Computed values

formula; symmetry; system; method; remark; result; observed
Ta2Nb2MoC5; R-3m; +1% biaxial strain in the (0001) plane; GGA-PBE; -; εzz (z normal to the (0001) plane) -0.763 %; -
orthorhombic BGaNSb; Pmn2₁; -; r²SCAN; -; "crystal density 6.052 g/cm³; mean nearest-neighbour (NN) spacing 1.852 Å; cell parameter a 3.474 Å; lattice parameter b 5.965 Å; unit cell dimension c 5.728 Å; mean distance between the antimony site and the 3 closest atoms 2.266 Å"; -
monoclinic ordered Mg₀.₄Zn₀.₆O; Cm; -1.5% (001) biaxial strain, out-of-plane dimension fixed; SevenNet-0 (machine-learned potential); -; "E_strained − E_unstrained 4.887 meV atom⁻¹; mean in-plane normal stress in the tension-positive convention -4.360 GPa"; -
cubic AgTi₃; Pm-3m; -; revPBE; -; volume 17.5 Å^3/atom; AgTi3 (P4/mmm): volume = 17.31 Å³/atom (diffraction)
tetragonal ordered Mg₀.₅Hg₀.₅S; P-4m2; -; PET-MAD-S 1.6+D3(BJ) (machine-learned potential); -; "Hill shear modulus 15.95 GPa; Young's modulus E in the Hill approximation 43.87 GPa; second-order elastic constant C11 87.52 GPa; second-order elastic constant C12 39.63 GPa; second-order elastic constant C13 52.99 GPa; second-order elastic constant C33 64.98 GPa"; -
15R-zinc sulfide; R3m; -; GGA-PBE; -; direction-averaged hole mass mh (harmonic mean) 0.396 m_0; ZnS (phase not stated): hole mass = 0.58 m_e
rhombohedral CoTe₂Zn; R-3m; -; GGA-PBE; -; lowest Γ-point phonon frequency excluding acoustic modes (imaginary reported as negative) 64.01 1/cm; -
orthorhombic zinc silicon nitride; Pna2₁; -2% uniaxial strain parallel to [001]; GGA-PBEsol; -; "cell parameter a 5.265 Å; lattice parameter b 6.276 Å; unit cell dimension c 4.932 Å; crystal density 4.951 g/cm³; mean nearest-neighbour (NN) spacing 1.813 Å; smallest first-neighbour distance of zinc 2.013 Å"; ZnSiN2 (Pna21): a = 5.246, b = 6.28, c = 5.022 Å (powder XRD, on the paper's own axes)
ScCu2GaO4; C2/m; -; r²SCAN; -; effective mass of electrons 0.50 m_0; -
Sn3N4; I-43d; -; HSE06@PBE; -; calculated energy gap 0.62 eV; Sn3N4 (γ, spinel, Fd-3m): band gap = 1.55 eV
C14 YOs2; P63/mmc; -; r²SCAN; -; volume 17.9 Å^3/atom; -
trigonal ordered Sn₀.₈₇₅Si₀.₁₂₅; P3m1; -; PET-OMAD-S (machine-learned potential); -; volume 32.7 Å^3/atom; -
trigonal Se₄VW; P-3m1; -; PBE+D3(BJ); -; volume 19.5 Å^3/atom; -
hexagonal AuPt; P-6m2; +0.75% equibiaxial strain in (0001); GGA-PBEsol; -; lowest Γ-point phonon frequency excluding acoustic modes (imaginary reported as negative) 40.84 1/cm; -
trigonal C₃Ge₃Pb₄Sn₂; P3m1; -; r2SCAN+rVV10; -; average DOS within approximately ±0.4 eV of the Fermi level 0.286 states/eV per atom; -
cubic BaO₆SbTa; F-43m; -; GGA-PBE; -; effective mass of electrons 0.36 m_0; -
orthorhombic CoMg₃O₈Si₂; Pmc2₁; -; rigid-ion Morse (force field); -; volume 10.6 Å^3/atom; -
wurtzite gallium nitride; P6₃mc; -; GGA-PBEsol; -; "mean electronic dielectric constant ε∞ 6.066; zero-frequency electronic refractive index (directional average) 2.463"; electronic permittivity = 5.35 (hexagonal, 298 K), refractive index = 2.33 (hexagonal, at 1240 nm, at 1 eV)
body-centered tetragonal carbon; -; -; GGA-PBE; -; calculated lowest direct bandgap 4.739 eV; C (diamond, Fd-3m): smallest direct gap = 7.02 eV (single crystal, 295 K, reflectance)
hexagonal Ge₃La₂Ni₄Zn₃; P6/mmm; -2.4% equibiaxial strain in (0001); SevenNet-0 (machine-learned potential); -; "E_strained − E_unstrained 9.756 meV atom⁻¹; mean in-plane normal stress in the tension-positive convention -4.001 GPa"; -
hexagonal CoPt; P6₃/mmc; -; PET-OMat-S (machine-learned potential); without LO-TO splitting; top zone-centre optical mode 230 1/cm; -
TaNbO5; Pmm2; +2% biaxial strain in the (001) plane; HSE06@PBE; -; calculated energy gap 3.39 eV; -
SrCaSn2O6; Imm2; -; r²SCAN; -; effective mass of electrons 0.36 m_0; -
orthorhombic Ba₄Bi₂NP; Amm2; -; r²SCAN; -; volume 35.9 Å^3/atom; -
rhombohedral ordered Si₀.₆Ge₀.₄; R-3m; -; rVV10; -; average DOS within approximately ±0.2 eV of the Fermi level 0.428 states/eV per atom; -
NiAs-type magnesium telluride; -; -; GGA-PBEsol; -; εs 18.9; MgTe (β, wurtzite, P63mc): static permittivity = 6.1
orthorhombic titanium orthosilicate; Cmmm; +1% equibiaxial strain in (001); GGA-PBE; -; "direction-averaged hole mass mh (harmonic mean) 2.110 m_0; E_strained − E_unstrained 2.270 meV atom⁻¹; mean in-plane normal stress in the tension-positive convention 3.809 GPa"; -
HfVO4; Pmc21; -; PET-OMat-S (machine-learned potential); without LO-TO splitting; top zone-centre optical mode 938 1/cm; -
MgGe2Sn3O6; P4mm; on the lattice of MgCd2Sn3O6; rev-vdW-DF2; -; calculated energy gap 1.32 eV; -
cubic InLi₂Pd; F-43m; -; GGA-PBEsol; -; volume 15.7 Å^3/atom; -
tetragonal Ca₄Mn₃O₁₀; I4/mmm; -; PBE+U; -; net magnetic moment μ 0.18 Bohr magnetons per atom; -
trigonal ordered CrSe₀.₅Te₀.₅; P3m1; -; GGA-PBE; not the ground state; volume 19.9 Å^3/atom; -